Task: estimate the CAM-B3LYP+SOC result for AlGa2In2As5 (R3m).
Answer: volume 25.0 Å³ per atom

Q: What does MACE-MPA-0 (machine-learned potential) give for KRbSeS (P3m1)?
A: The volume is 36.1 Å³ per atom.

Task: estimate the DFT (PBEsol) result for ScIn2YN4 (C2/m).
Answer: volume 12.6 Å³ per atom

Q: What does DFT (PBEsol) give for MgZnO2 (R3m) (at 10 GPa)?
A: The volume is 11.1 Å³ per atom.

Task: estimate the DFT (PBEsol) result for CuAu-ordered AlCuSe2.
Answer: volume 21.3 Å³ per atom
As measured, AlCuSe2 (I-42d) has a volume of 21.54 Å³/atom (diffraction).

Q: What does r2SCAN meta-GGA give for BaCO3 (R3m) (-0.5% biaxial strain parallel to (0001))?
A: The volume is 14.9 Å³ per atom.
Experimentally, unstrained BaCO3 (Pnma) has a volume of 15.23 Å³/atom (diffraction).

Q: What does PET-OMAD-S (machine-learned potential) give for B2AsSb (R3m)?
A: The volume is 15.7 Å³ per atom.

Task: estimate the r2SCAN meta-GGA result for Zn3Mg2S3Se2 (R3m).
Answer: volume 22.1 Å³ per atom